DFT results

DFT (PBEsol) run on Sc2TaNbSe6 (R3), (0001) biaxial strain, ε = +3% finished: calculated energy gap = 0.00 eV
r2SCAN meta-GGA run on Ba2Mn2OSe2F2 (I4/mmm), spins ferromagnetic finished: highest spin moment of any atom = 4.440 μB
MACE-MPA-0 (machine-learned potential) run on BaPbZr2O6 (Amm2) finished: lowest Γ-point phonon frequency excluding acoustic modes (imaginary reported as negative) = -37.13 cm-1
DFT-LDA run on KMo3Se3 (P63/m), on the lattice of KMo3S3 finished: avg. NN distance rNN = 2.669 Å, mean distance d_avg of the 4 nearest atoms from the Se site = 2.608 Å
DFT (PBEsol) run on RuNiGeSi (Pmn21), -1% uniaxial strain along [100] finished: mean atomic volume = 13.2 Å3/atom
rSCAN run on 3C-aluminum nitride finished: mean atomic volume = 10.4 Å3/atom [experimental value: AlN (P63mc): volume 10.43 Å³/atom (diffraction)]
PBE+D3(BJ) run on cadmium chloride (CdCl2) (R-3m), ε = +1.5% along [1-100], all other strain components zero finished: lowest Γ-point phonon frequency excluding acoustic modes (imaginary reported as negative) = 124.0 cm-1
DFT (PBE) run on LaNdO3 (P3m1), (0001) biaxial strain, ε = +1% finished: mean atomic volume = 16.1 Å3/atom